CsCl-type HoCd
functional: r2SCAN
plasma energy in r2SCAN: 4.50 eV
resistivity at 300 K of a square wire 8 nm wide in r2SCAN: 41.9 μΩ cm
phonon-limited resistivity at 77 K by Ziman's formula: 6.21 μΩ cm
rise of the phonon-limited resistivity with temperature at 300 K in r2SCAN: 0.343 % per K
Drude lifetime of the electrons at 300 K in r2SCAN: 8.3 fs
ratio of the highest to the lowest resistivity by direction in r2SCAN: 1

Y2Au2Pb (No. 136)
functional: r2SCAN
formation energy: -0.87 eV per atom

ordered CuGa0.5Al0.5Te2 (No. 121)
functional: HSE06
volume: 27.6 Å³ per atom

ThHfN2Te (No. 107)
functional: a calculation of effective masses (r2SCAN on HSE06's structure, without spin-orbit coupling)
hole mass in the lightest direction: 0.38 mₑ
hole mass in the heaviest direction: 0.76 mₑ
holes' distance to the next band at their edge: 0.00 eV
electrons' least distance to the next band, among the states near their edge: 1.27 eV
holes' least distance to the next band, among the states near their edge: 0.00 eV
mean mass of the heavier carrier in r2SCAN: 1.47 mₑ

NbPb4Se2 (P3m1)
functional: PBEsol
density: 9.71 g/cm³
states at Fermi level: 0.41 per eV per atom

LiMgCuBe3 (No. 160)
functional: r2SCAN
lowest optical vibration at Γ: 219 cm⁻¹
highest vibration at Γ, without the longitudinal shift: 589 cm⁻¹

Sc4Se5 (No. 87)
functional: r2SCAN
density: 4.79 g/cm³
energy above competing phases: 15 meV/atom
cohesive energy: 5.13 eV/atom
states at Fermi level: 0.43 per eV per atom

Na3POS3 (sodium trithiophosphate) (No. 36)
functional: r2SCAN
density: 2.17 g/cm³
energy above competing phases: -11 meV/atom
cohesive energy: 3.70 eV/atom

BaAu5 (P6/mmm)
functional: r2SCAN
density: 13.96 g/cm³
energy above competing phases: -39 meV/atom
cohesive energy: 3.68 eV/atom
states at Fermi level: 0.48 per eV per atom

TiVSiC (No. 164)
functional: r2SCAN
width of the hyperbolic range of photon energy: 0.00 eV
chroma C*: 4
lightness L*: 75
redness a*: 1
yellowness b*: 3
least plasma energy over polarisations: 2.83 eV

AlHTe2 (Pm)
functional: r2SCAN+D4
net magnetic moment: 0.00 μB per atom

ThSiTe (No. 65)
functional: r2SCAN+rVV10
density: 7.20 g/cm³
cohesive energy: 5.52 eV/atom
states at Fermi level: 0.112 per eV per atom
experiment: ThSiTe (tetragonal): density = 8.07 g/cm³ (powder, calculated from X-ray cell)

LaNi2 (No. 65)
functional: r2SCAN
density: 7.45 g/cm³
cohesive energy: 4.67 eV/atom
states at Fermi level: 0.729 per eV per atom

KICl4 (potassium tetrachloroiodate) (No. 140)
functional: HSE06
calculated least direct gap: 3.43 eV

LiSbTe2 (No. 166)
functional: r2SCAN+rVV10
density: 5.65 g/cm³
energy above competing phases: 19 meV/atom
cohesive energy: 2.84 eV/atom

Li2MgAl (No. 216)
functional: r2SCAN, from the optical spectrum
plasma energy of the free electrons: 6.31 eV

Na2Li7As3 (No. 139)
functional: r2SCAN
calculated band gap: 1.62 eV

Th2COF2 (No. 160)
functional: HSE06
volume: 16.0 Å³ per atom

PtTeSe (No. 156)
functional: rev-vdW-DF2
net magnetic moment: 0.00 μB per atom

AgBiSCl2 (No. 63)
functional: optB86b-vdW
volume: 23.9 Å³ per atom
experiment: volume = 24.02 Å³/atom (diffraction)

Bi2Se3 (bismuth selenide) (No. 12)
functional: r2SCAN
net magnetic moment: 0.00 μB per atom

RbCuBr2 (No. 140)
functional: r2SCAN+rVV10
density: 4.04 g/cm³
energy above competing phases: 43 meV/atom
cohesive energy: 3.11 eV/atom

SrC6H (No. 160)
functional: r2SCAN+rVV10
volume: 10.6 Å³ per atom

TaNb2GaB4 (No. 187)
functional: r2SCAN
density: 8.87 g/cm³
cohesive energy: 6.76 eV/atom
states at Fermi level: 0.337 per eV per atom